First-principles data

r2SCAN+rVV10 predicts that CsGa$_{27}$Ge$_{25}$Te$_{26}$ (No. 143) has a shear modulus of 10 GPa and a Young's modulus of 24 GPa. r2SCAN+U gives V$_{3}$Tc$_{2}$F$_{15}$ (No. 1) a density of 3.44 g/cm³, an energy above competing phases of 27 meV/atom and a states at Fermi level of 0.13 per eV per atom. HSE06 predicts that ZnZrTa$_{2}$O$_{8}$ (No. 3) has a calculated band gap of 5.3 eV. constrained RPA (on PBEsol's bands without spin) gives CsVOF$_{3}$ (No. 100) a repulsion U in the frontier d bands by constrained RPA of 3.9 eV, a ratio U/W of the frontier d bands by constrained RPA of 4.66 and a ratio of the cost of moving an electron between two ions to its orbitals' spread by hopping of 4.34. r2SCAN predicts that RuPdAl$_{2}$ (No. 225) has a density of 8.02 g/cm³, a cohesive energy of 5.24 eV/atom and a states at Fermi level of 0.36 per eV per atom. r2SCAN gives ReMnSi (No. 164) a formation energy of -0.2 eV/atom. PBE gives Fe$_{3}$Ge (No. 223) a net magnetic moment of 1.8 μB/atom. Experiment gives Fe3Ge (hexagonal DO19, P63/mmc) a saturation moment per atom of 1.637 μB (5 K, VSM magnetometry). HSE06+D3 predicts that HfGeBr$_{6}$ (No. 149) has a formation energy of -1.2 eV/atom. r2SCAN+rVV10 gives triclinic Cl6 Fe2 Ru1 (P-1, triclinic) a formation energy of -1.0 eV/atom. DD-r2SCANH with spin-orbit coupling gives orthorhombic PbF$_{2}$ an excess of the least direct gap over the band gap by DD-r2SCANH of 0.27 eV. r2SCANh gives ordered Ba$_{0.5}$Sr$_{0.5}$S (No. 166) a volume of 30 Å³/atom. PBE predicts that CaPt$_{2}$B (No. 180) has a volume of 17 Å³/atom.